First-principles data

- Hg₃S₂Se in C2/c, monoclinic: rev-vdW-DF2 average volume per atom 26 Å³/atom
- Mg₃Ir₂RhGa₃ in P6̄2m, hexagonal: DFT-PBEsol average volume per atom 15 Å³/atom
- PbTiF₆ in Fm3̄m, cubic, -1.5% uniaxial deformation along [001]: MACE-MPA-0+D3(BJ) (machine-learned potential) average volume per atom 21 Å³/atom
- NbAl5 in Amm2: PET-OMAD-S (machine-learned potential) average volume per atom 16 Å³/atom
- BaSr₂CaS₄ in Cmmm, orthorhombic: vdW-DF-C09 average volume per atom 27 Å³/atom
- CdZn₃S₃Te in Cm, monoclinic, +1.5% uniaxial deformation along [100]: DFT-r2SCAN average volume per atom 23 Å³/atom
- NbTa2C2 in R-3m: DFT-PBEsol average volume per atom 13 Å³/atom
- GeSiO₄ in Cmmm, orthorhombic, pressurized to 3 GPa: DFT-PBEsol average volume per atom 9 Å³/atom
- Pb₃HgSn₂S₆ in C2/m, monoclinic: DFT-PBEsol average volume per atom 25 Å³/atom
- V₃Si in Pm3̄m, cubic: AM05 average volume per atom 13 Å³/atom; vs measured: V3Si (Pm-3n): volume = 13.30 Å³/atom (diffraction)
- Mn₂AlSi in P4/mmm, tetragonal: DFT-PBEsol average volume per atom 12 Å³/atom
- PbSi₈C in R3m, rhombohedral: r²SCAN+SOC average volume per atom 20 Å³/atom
- Hf8CuRuRh2 in I4/mmm: r²SCAN+SOC average volume per atom 18 Å³/atom
- AlVO4 in F-43m: LAK average volume per atom 21 Å³/atom
- ScCuSi in P6₃/mmc, hexagonal: r²SCAN-L average volume per atom 16 Å³/atom
- Rb2PdSe2 in Immm: DFT (LDA) average volume per atom 27 Å³/atom